DFT results

Q: What does DFT-HSE06 give for TlY₂CsSe₄ (P-6m2)?
A: The calculated minimum direct energy gap is 3.070 eV.

Task: estimate the r²SCAN+rVV10 result for SnZrHfO₆ (P3m1).
Answer: calculated minimum direct energy gap 3.579 eV

Q: What does GW (G₀W₀@r²SCAN) give for MgGeS₃ (Pnma)?
A: The calculated minimum direct energy gap is 1.186 eV and the median energy of optical transitions is 4.210 eV.

Q: What does rVV10 give for C₄H₁₂Br₆O₄Ta₂ (P-1) (-1.5% isotropic strain within the (001) plane)?
A: The calculated minimum direct energy gap is 2.433 eV.

Task: estimate the r²SCAN0 result for CdAg₂SiSe₃Te (Cm) (at a pressure of 1.5 GPa).
Answer: calculated minimum direct energy gap 2.189 eV

Task: estimate the DFT-r2SCAN result for InYBi₂O₆ (Pc) (-1.2% isotropic strain within the (001) plane).
Answer: calculated minimum direct energy gap 3.591 eV

Task: estimate the HSEsol+SOC result for C2H6Hg2O6S2 (C2/c) (at 3 GPa).
Answer: calculated minimum direct energy gap 4.273 eV

Q: What does MS2 give for SnBaLi₂STeSe₂ (Cm)?
A: The calculated minimum direct energy gap is 1.878 eV.

Q: What does WC give for HP3-silicon disulfide (at a pressure of 6 GPa)?
A: The calculated minimum direct energy gap is 2.356 eV.

Task: estimate the r²SCAN+D3(BJ) result for C₆H₂Br₂N₂O (P2₁2₁2₁) (at a pressure of 4 GPa).
Answer: calculated minimum direct energy gap 1.865 eV

Task: estimate the DFT-HSE06 result for Zn₂OCl₂ (Fddd).
Answer: calculated minimum direct energy gap 3.978 eV and directional harmonic mean hole mass ⟨1/mh*⟩⁻¹ 1.347 mₑ

Q: What does WC give for LaCsSTe (R3m)?
A: The calculated minimum direct energy gap is 2.041 eV.

Task: estimate the DFT-HSE06 result for NbS2 (I41/a).
Answer: calculated minimum direct energy gap 0.826 eV

Task: estimate the DD-RSH-CAM result for AlGaPAs (Pmm2) (+0.75% isotropic strain within the (100) plane).
Answer: calculated minimum direct energy gap 2.110 eV

Task: estimate the DFT-HSE06 result for Tl₂NaKCl₈ (I-4) (under uniaxial strain of -1% in the [100] direction).
Answer: calculated minimum direct energy gap 3.492 eV

Q: What does TPSSh give for Hg₆Se₄TeS (C222) (lattice parameters set to Cd₆Se₄TeS values)?
A: The calculated minimum direct energy gap is 0.248 eV.

Task: estimate the HSE06+D3(BJ) result for CaSbSe₃ (R-3) (lattice parameters set to CaSbS₃ values).
Answer: calculated minimum direct energy gap 2.037 eV

Task: estimate the mBJ result for orthorhombic magnesium silicon nitride (Pna2₁) (uniaxial strain ∥ [001]: +1.6%, transverse dimensions constant).
Answer: calculated minimum direct energy gap 5.747 eV
Experiment gives MgSiN2 (Pna21) a smallest direct gap of 6.35 eV (film, optical transmittance).

Task: estimate the GAM result for C₃H₃BrN₂O₃ (P2₁/m) (at a pressure of 6 GPa).
Answer: calculated minimum direct energy gap 2.714 eV

Task: estimate the DFT-HSE06 result for Al₅As₄Sb (Imm2) (+3.6% isotropic strain within the (001) plane).
Answer: calculated minimum direct energy gap 1.646 eV, E_strain 20.44 meV/atom and mean in-plane stress (negative in compression) 3.639 GPa

Task: estimate the r²SCAN+D3(BJ) result for Ga₃AlS₄Br₄ (Cm).
Answer: calculated minimum direct energy gap 2.852 eV

Q: What does HSEsol give for Ba8Sn3GeP8 (P1) (-0.8% biaxial strain in the (001) plane)?
A: The calculated minimum direct energy gap is 0.857 eV.

Task: estimate the TM result for barium magnesium fluoride (BaMgF₄) (Cmcm).
Answer: calculated minimum direct energy gap 7.010 eV
In experiments on BaMgF4 (Cmc21), the optical gap is 9.5 eV (absorption onset from transmission and excitation spectra).

Q: What does PBEsol+D3 give for aluminum telluride (Al₂Te₃) (Imm2)?
A: The calculated minimum direct energy gap is 0.757 eV.
Experimentally, Al2Te3 (wurtzite, P63mc) has an optical gap of 2.2 eV (300 K).